Within r2SCAN+SOC, CdPd5 (space group C2/m) is found to have a theoretical band gap E_g of 0.0 eV.

B2 AlRu was studied in LAK, where its average volume per atom equals 14 Å³ per atom. In the lab, AlRu (Pm-3m) shows a volume of 13.39 Å³/atom (diffraction).

Within RS-DDH, ordered Zr0.5Ti0.5O2 (space group P-42_1m) (uniaxial [001] strain of +2%) is found to have a theoretical band gap E_g of 3.8 eV. As measured, unstrained Zr0.5Ti0.5O2 (alloy, Pbcn) has a band gap of 3.65 eV (diffuse reflectance at room temperature).

Within r²SCAN, AlCo2Ta2 (space group P4/mbm) (ε_biax = +3% in the (001) plane) is found to have an ε_⊥ (normal to the (001) plane) of -3.074 %.

Within PET-OMat-S (machine-learned potential), Pb4SnS2Se3 (space group R3m) is found to have an average volume per atom of 28 Å³ per atom.

Ni2CeP2 (space group I4/mmm) was studied in LDA (remark: doubtful: it includes the strain energy of another functional's geometry), where its formation energy equals -1.1 eV/atom.

VPbO2 (space group R-3m) was studied in PBEsol+DMFT, where its largest screened d-shell local moment in the paramagnetic phase equals 1.944 μB and its maximum equal-time d-shell moment equals 2.156 μB.

Ti2V3Rh (space group R-3m) was studied in HSE (remark: without LO-TO splitting), where its top zone-centre optical mode equals 404 1/cm.

W5Ti7 (space group Cmmm) (ε_biax = +1.5% in the (001) plane) was studied in r²SCAN, where its maximum first-shell bond length around titanium equals 3.584 Å and its ε_⊥ (normal to the (001) plane) equals -1.502 %.

TaO2 (space group I4_1/a) ([110]–[001] shear strain: +1.5%) was studied in HSE, where its average nearest-neighbor distance equals 1.974 Å, its minimum first-shell distance around Ta equals 1.947 Å and its maximum first-shell bond length around tantalum equals 2.151 Å.

AlPd2 (space group C2/m) was studied in PET-OMat-S (machine-learned potential), where its compression modulus equals 154 GPa.

Within rev-vdW-DF2, VWTa2S8 (space group P3m1) (remark: doubtful) is found to have a total magnetic moment per atom of 0.1 μB per atom.